compound & symmetry & functional & remark & result & experiment \\
\hline
Tl3CoO6 & No. 36 & r²SCAN+U & - & volume 14 Å³ per atom & - \\
rubidium hexafluoroantimonate & No. 148 & HSE & - & volume 18 Å³ per atom & - \\
cubic double perovskite Sr2ScTaO6 & - & r²SCAN & - & net moment 0.0 μB per atom & - \\
Zr3Os4Si2 & P-6 & GGA-PBE & - & net moment 0.0 μB per atom & - \\
LaMnNi4 & No. 180 & r²SCAN & - & density 8.04 g/cm³; energy above competing phases 28 meV/atom; cohesive energy 4.54 eV/atom; states at Fermi level 0.57 per eV per atom & - \\
TlY2O3Cl3 & No. 164 & r²SCAN+rVV10 & - & volume 19 Å³ per atom & - \\
LaPdGe3 & No. 107 & GGA-PBE & - & net moment 0.0 μB per atom & - \\
Ba3Ti2O7 & C2 & r²SCAN & - & energy of formation -3.3 eV per atom & - \\
hexagonal Laves phase HfAl2 & - & r²SCAN & - & net moment 0.0 μB per atom & - \\
Ba3Zr2O7 & I4/mmm & r²SCAN+rVV10 & - & calculated least direct gap 3.83 eV & - \\
IrVO4 & No. 13 & r²SCAN & - & density 8.48 g/cm³; energy above competing phases 65 meV/atom; cohesive energy 5.60 eV/atom & - \\
Na2C6O & P-3m1 & r²SCAN+rVV10 & the magnetic order is undecided & largest atomic moment 0.09 μB; magnetisation 0.01 T; size of the spin polarisation at Fermi level 84 %; lead of parallel spins over the best other order 3.6 meV per magnetic atom & - \\
Rb2AgLuI6 & No. 225 & HSE & - & energy of formation -1.3 eV per atom & - \\
TlLuTe2 & No. 160 & r²SCAN+rVV10 & - & energy of formation -1.1 eV per atom & - \\
LiAgIn2Te4 & Pc & r²SCAN & - & volume 34 Å³ per atom & - \\
titanium monoboride & No. 141 & r²SCAN & - & volume 11 Å³ per atom & TiB (Pnma): volume = 10.67 Å³/atom (diffraction) \\